Computed values

According to r²SCAN, CaSmAlGeO$_{6}$ in Pc, no. 7 (remark: 4f levels left out) has a calculated smallest direct gap of 5.14 eV.

At the HSE06 level, NaLiAl3SbTe4 in Imm2 shows a calculated smallest direct gap of 1.85 eV and a calculated E$_{g}$ (with SOC) of 1.68 eV.

At the HSE06 level, SrRuO3(O2) in P-1 shows a calculated smallest direct gap of 2.07 eV.

In experiments on Ag2GeS3 (Cmc21), the smallest direct gap is 2.13 eV (powder, UV-vis diffuse reflectance) and the band gap is 2.04 eV (powder, UV-vis diffuse reflectance). In experiments on Ag2GeS3 (orthorhombic, Cmc21), the density is 4.82 g/cm³ (experimental). At the HSE06 level, Ag2GeS3 in Cc shows a calculated smallest direct gap of 1.57 eV, a calculated E$_{g}$ (with SOC) of 1.56 eV, a density ρ of 4.71 g/cm^3 and an energy relative to competing phases of -4 meV per atom.

At the HSE06 level, Cu7HfGeMo3O20 in P1 shows a calculated smallest direct gap of 2.77 eV and a density ρ of 4.75 g/cm^3.

At the r²SCAN level, Ba$_{2}$Sr$_{2}$Ta$_{3}$NbO$_{14}$ in Cm, no. 8 shows a calculated smallest direct gap of 2.86 eV and a calculated E$_{g}$ (with SOC) of 2.39 eV.

Measurements on MgAl2O4 (spinel, Fd-3m) find a density of 3.58 g/cm³. According to HSE06, the magnesium aluminum oxide MgAl$_{2}$O$_{4}$ in Cmm2, no. 35 has a calculated smallest direct gap of 6.71 eV and a density ρ of 3.59 g/cm^3.

According to r²SCAN+rVV10, the gallium aluminum sulfide GaAl$_{2}$S$_{4}$ in P6$_{3}$/mmc, no. 194 (nonmagnetic calculation) has a calculated smallest direct gap of 1.91 eV.

According to HSE06, the lithium cadmium gallium oxide LiCd$_{2}$GaO$_{4}$ in Pc, no. 7 has a calculated smallest direct gap of 2.71 eV and a calculated E$_{g}$ (with SOC) of 2.70 eV.

At the HSE06 level, the silver copper tantalum oxide AgCuTa$_{2}$O$_{6}$ in C2/m, no. 12 shows a calculated smallest direct gap of 3.56 eV, a calculated E$_{g}$ (with SOC) of 3.44 eV, a density ρ of 7.29 g/cm^3 and an energy relative to competing phases of 45 meV per atom.

According to HSE06, ZnTaO3 in P-1 has a calculated smallest direct gap of 2.95 eV and a calculated E$_{g}$ (with SOC) of 2.67 eV.

According to HSE06, Al$_{2}$GeO$_{5}$ in Cc, no. 9 has a calculated smallest direct gap of 5.99 eV and a calculated E$_{g}$ (with SOC) of 5.99 eV.

At the HSE06 level, Ba$_{3}$In$_{2}$O$_{5}$Cl$_{2}$ in I4/mmm, no. 139 shows a calculated smallest direct gap of 3.97 eV and a calculated E$_{g}$ (with SOC) of 3.01 eV.

As measured, Ba3Y4O9 (R3) has a band gap of 5.59 eV (powder, diffuse reflectance). At the HSE06 level, Ba3Y4O9 in R3 shows a calculated smallest direct gap of 5.18 eV, a density ρ of 5.59 g/cm^3 and an energy relative to competing phases of 7 meV per atom.

At the HSE06 level, the tin germanide SnGe$_{6}$ in R-3, no. 148 shows a calculated smallest direct gap of 0.42 eV and a calculated E$_{g}$ (with SOC) of 0.30 eV.

At the HSE06 level, the hafnium zirconium oxide HfZrO$_{4}$ in I-4m2, no. 119 shows a calculated smallest direct gap of 5.94 eV and a calculated E$_{g}$ (with SOC) of 5.69 eV.

At the HSE06 level, MgTlAs in P4/nmm shows a calculated smallest direct gap of 0.88 eV and a calculated E$_{g}$ (with SOC) of 0.22 eV.

At the HSE06 level, the cesium lithium telluride CsLiTe in P4/nmm, no. 129 shows a calculated smallest direct gap of 3.08 eV.

According to HSE06, inverse perovskite Sr$_{3}$SnO has a calculated smallest direct gap of 0.16 eV.

According to HSE06, the strontium manganese germanide SrMnGe in P4/nmm, no. 129 has a calculated smallest direct gap of 0.27 eV and a calculated E$_{g}$ (with SOC) of 0.26 eV.

At the HSE06 level, CsB$_{4}$CN$_{3}$ in P6$_{3}$/mmc, no. 194 shows a calculated smallest direct gap of 2.20 eV and a calculated E$_{g}$ (with SOC) of 2.20 eV.

At the HSE06 level, Ca3PN in Pnma shows a calculated smallest direct gap of 2.09 eV.

At the HSE06 level, CaAu2Te2 in I41/amd shows a calculated smallest direct gap of 1.97 eV and a calculated E$_{g}$ (with SOC) of 1.55 eV.

At the HSE06 level, the radium tin oxide RaSnO$_{3}$ in P6$_{3}$/mmc, no. 194 shows a calculated smallest direct gap of 2.78 eV.

At the HSE06 level, BAs$_{3}$O$_{6}$ in P2$_{1}$, no. 4 shows a calculated smallest direct gap of 5.45 eV, a calculated E$_{g}$ (with SOC) of 5.43 eV, a density ρ of 3.06 g/cm^3 and an energy relative to competing phases of 19 meV per atom.

According to HSE06, (CH$_{4}$)$_{3}$(S$_{6}$) in R3, no. 146 has a calculated smallest direct gap of 3.79 eV.

At the HSE06+D3 level, the lithium gallium aluminum telluride Li$_{2}$GaAlTe$_{4}$ in I-4, no. 82 shows a calculated smallest direct gap of 2.93 eV, a calculated E$_{g}$ (with SOC) of 2.15 eV, a density ρ of 4.61 g/cm^3 and an energy relative to competing phases of 1 meV per atom.

At the HSE06 level, (NH4)3NaSn4F12 in P1 shows a calculated smallest direct gap of 4.86 eV and a calculated E$_{g}$ (with SOC) of 4.85 eV.

According to HSE06, Sr$_{2}$SiO$_{4}$ in Pnma, no. 62 has a calculated smallest direct gap of 5.28 eV.

At the HSE06 level, rocksaline MgWN$_{2}$ shows a calculated smallest direct gap of 2.41 eV.

According to r²SCAN, the sodium mercury indium sulfide NaHg$_{2}$InS$_{4}$ in I-42m, no. 121 has a calculated smallest direct gap of 0.99 eV.

According to HSE06, Ag2MgSnO4 in C2/c has a calculated smallest direct gap of 2.20 eV.